First-principles data

1. Mn3LiS4F2 [P-3m1, #164], +1% [11-20] uniaxial strain: r²SCAN+rVV10 ⟨ε_⊥⟩ -0.332 %
2. CdGePSb [I2_12_12_1, #24]: MVS average electron effective mass 0.12 m₀
3. Ga3Ba2Si [P6/mmm, #191], -3% (11-20) biaxial strain, out-of-plane dimension fixed: GGA-PBEsol lowest zone-center optical phonon frequency (negative if imaginary) 61.83 cm-1
4. HfSn2SiO8 [Cmmm, #65], lattice parameters set to Sn2GeSiO8 values: DD-RSH-CAM+SOC calculated lowest direct bandgap 6.551 eV
5. η-Sn4Au [Ccce, #68]: GGA-PBEsol (remark: without LO-TO splitting) ω_max(Γ) 140 cm-1
6. WZ GaAs: HSE length of lattice vector a 4.007 Å, c-axis length 6.599 Å, crystallographic density D_x 5.236 g/cm^3, mean NN distance 2.458 Å, shortest As–neighbor distance in the first coordination shell 2.458 Å, longest As–X distance (X = first-shell neighbor) 2.469 Å [lab value: a = 3.989, c = 6.564 Å (powder); GaAs (F-43m): density 5.31 g/cm³ (crystalline)]
7. Ru5Ti3 [P-6m2, #187]: PET-OMAD-S (machine-learned potential) (remark: without LO-TO splitting) ω_max(Γ) 265 cm-1
8. NbHfTa2C2 [P-1, #2]: r²SCAN Debye temperature Θ_D from the average sound velocity 395.2 K